First-principles data

## hexagonal LaRhSn (P-62m)
DFT (PBEsol) results
volume: 22.3 Å3/atom

## tetragonal Ca<sub>3</sub>H<sub>2</sub>I<sub>4</sub> (I4/mmm), under 1.5 GPa pressure
PBE0@PBE results
calculated VBM–CBM gap: 4.26 eV

## TaZrTi2Si8 (Amm2)
r2SCAN meta-GGA results
E<sub>form</sub>: -0.50 eV per atom

## cubic K<sub>2</sub>TeBrF<sub>6</sub> (Fm-3m), under 2 GPa pressure
MACE-MPA-0 (machine-learned potential) results
volume: 21.4 Å3/atom

## tetragonal BaCu<sub>2</sub>O<sub>2</sub> (I4<sub>1</sub>/amd), -1.5% isotropic strain within the (100) plane
DFT (PBE) results
directionally averaged hole effective mass (harmonic mean): 0.904 mₑ
E<sub>strain</sub>: 3.905 meV/atom

## tetragonal Cs<sub>2</sub>YAgCl<sub>6</sub> (P4/mmm), ordered P4/mmm structure with 67% unlike-atom pairs
HSE06@PBE results
calculated VBM–CBM gap: 4.12 eV

## B2 NiAl (Pm-3m), at 12 GPa
SCAN results
calculated VBM–CBM gap: 0.00 eV
experimental value: NiAl (CsCl structure, Pm-3m) at ambient pressure: band gap = 0 eV (metallic, no gap)

## orthorhombic SrTiNi<sub>2</sub>Zn (Amm2), +2% isotropic strain within the (001) plane
PET-OMat-S (machine-learned potential) results
E<sub>strain</sub>: 3.319 meV/atom
average of the two in-plane principal stresses (tension taken as positive): 1.294 GPa

## tetragonal Fe<sub>3</sub>CoMnNi (P4mm)
PET-OMat-S (machine-learned potential) results
volume: 11.1 Å3/atom

## SrY2Si2 (P4mm), +2% uniaxial strain along [001]
DFT (PBE) results
remark: doubtful: the gap is so narrow that the bands may be crossed or inverted
calculated VBM–CBM gap: 0.04 eV

## monoclinic PTaBr<sub>8</sub> (P2/m)
PET-OMat-S+D3(BJ) (machine-learned potential) results
volume: 28.8 Å3/atom

## rhombohedral PbCdS<sub>2</sub> (R3m)
revPBE results
volume: 31.8 Å3/atom

## BaZn4Si3 (P4/mmm)
r2SCAN+rVV10 results
volume: 18.7 Å3/atom

## germanium(II) selenide, 2D sheet
PW91 results
calculated VBM–CBM gap: 1.15 eV

## Au5Cu3Sn8 (P-3m1)
r2SCAN meta-GGA results
remark: doubtful: it includes the strain energy of another functional's geometry
E<sub>form</sub>: -0.11 eV per atom

## trigonal YAlInN<sub>3</sub> (P3m1)
r2SCAN+rVV10 results
θ<sub>D</sub>^el: 571.5 K

## Fe3Pt2Ni3 (Pmmm), +1.5% shear strain between [100] and [010]
DFT (PBE) results
net magnetization: 1.43 μB per atom

## orthorhombic Pb<sub>2</sub>TiRuO<sub>6</sub> (Pmm2), at the lattice parameters of Ba<sub>2</sub>TiRuO<sub>6</sub>
revTPSS results
remark: doubtful
spin polarization near the Fermi level: 15.86 %
max. atomic spin moment m<sub>s</sub>: 0.906 μB

## W2V2Se3Te5 (P3m1)
DFT-LDA results
mean density of states in a window of roughly ±0.4 eV centred on E<sub>F</sub>: 0.431 states/eV per atom
spin polarization near the Fermi level: -18.28 %
max. atomic spin moment m<sub>s</sub>: 0.677 μB

## ZnO (P42/mnm), +3% biaxial strain in the (001) plane
revPBE+D3(BJ) results
remark: doubtful
static k value: 9.9
experimental value: unstrained ZnO (wurtzite, P63mc): static permittivity = 8.5 (averaged)

## trigonal Ti<sub>3</sub>CN<sub>2</sub> (P-3m1), +1.5% isotropic strain within the (0001) plane
CHGNet 0.3.0 (machine-learned potential) results
remark: without LO-TO splitting
top zone-centre optical mode: 570 cm^-1

## NbMoSe<sub>4</sub>, 2D sheet, in-plane ε<sub>xx</sub> = ε<sub>yy</sub> = -1.6%
DFT (PBE) results
work function: 5.42 eV

## rhombohedral perovskite lanthanum gallium oxide, R3c before relaxation
vdW-DF-cx results
energy per atom referenced to the R-3c structure: 0.00 meV/atom

## YAP (yttrium monoaluminate)
SCAN results
calculated minimum direct band gap: 6.394 eV

## orthorhombic zirconium orthogermanate (Cmmm), under 6 GPa pressure
GW (G₀W₀@PBE) results
calculated minimum direct band gap: 2.976 eV

## cubic bismuth sesquioxide (Fd-3m)
rev-vdW-DF2 results
G<sub>VRH</sub>: 18.55 GPa
Hill-averaged Young's modulus: 48.07 GPa
elastic modulus C<sub>11</sub>: 57.85 GPa
elastic modulus C<sub>12</sub>: 29.79 GPa
elastic modulus C<sub>44</sub>: 22.37 GPa
experimental value: Bi2O3 (β (tetragonal)): Young's modulus = 90 GPa (490 nm film on fused quartz, (021) oriented, nanoindentation)

## wurtzite GaP (P63mc), +4.5% biaxial strain in the (11-20) plane
PBE+D3(BJ) results
E<sub>strain</sub>: 44.61 meV/atom
average of the two in-plane principal stresses (tension taken as positive): 7.317 GPa

## monoclinic PbGe<sub>2</sub>SiO<sub>8</sub> (C2)
DFT (PBE) results
shortest Si nearest-neighbour distance: 1.648 angstrom
longest Si bond length in the first coordination shell: 1.649 angstrom

## trigonal In<sub>6</sub>PAs<sub>5</sub> (P3m1), -1.2% isotropic strain within the (0001) plane
DFT (PBEsol) results
E<sub>strain</sub>: 3.023 meV/atom
average of the two in-plane principal stresses (tension taken as positive): -1.478 GPa

## α-quartz silicon(IV) oxide (P3<sub>1</sub>21)
rSCAN results
calculated VBM–CBM gap: 6.47 eV
experimental value: optical gap = 8.5 eV (the onset of absorption, not the exciton's peak, at 80 K, by optical absorption, on a single crystal)

## CuAu-ordered AlGaN<sub>2</sub> (P-4m2)
DFT (PBE) results
directionally averaged hole effective mass (harmonic mean): 0.500 mₑ

## MoS2, sheet
HSE06 hybrid DFT results
ionisation energy: 6.30 eV